Calculated properties

Within QSGW, SrCaPb (space group Pnma) is found to have a lowest direct quasiparticle bandgap at the QSGW level of 0.73 eV.

Within QSGW, Na2ZrSe3 (space group C2/m) is found to have a lowest direct quasiparticle bandgap at the QSGW level of 3.09 eV.

Within QSGW, wurtzite-derived Zn3MoN4 is found to have a lowest direct quasiparticle bandgap at the QSGW level of 4.11 eV.

Within QSGW, SrSb (space group P-62m) is found to have a lowest direct quasiparticle bandgap at the QSGW level of 1.77 eV.

Within QSGW, chalcopyrite AgInSe2 (space group I-42d) is found to have a lowest direct quasiparticle bandgap at the QSGW level of 1.38 eV. When it is measured, the band gap is 1.23 eV (chalcopyrite, 200 K, optical absorption).

Within QSGW, Mg2ZnP2 (space group P3m1) is found to have a lowest direct quasiparticle bandgap at the QSGW level of 2.57 eV.

InAl2As3 (space group Cc) was studied in QSGW, where its lowest direct quasiparticle bandgap at the QSGW level equals 2.49 eV.

rutile SnO2 (space group P42/mnm) was studied in QSGW, where its lowest direct quasiparticle bandgap at the QSGW level equals 4.72 eV. Measurements on it find a band gap of 3.7 eV (rutile).

Ga4SnSb2Se (space group I-42m) was studied in QSGW, where its lowest direct quasiparticle bandgap at the QSGW level equals 0.80 eV.

Within QSGW, SnWO4 (space group Pnna) is found to have a lowest direct quasiparticle bandgap at the QSGW level of 3.03 eV. Experimentally, SnWO4 (β, cubic, P213) has a band gap of 2.6 eV.

β-Mg2Si was studied in QSGW, where its lowest direct quasiparticle bandgap at the QSGW level equals 2.73 eV. When it is measured, the smallest direct gap is 2.17 eV.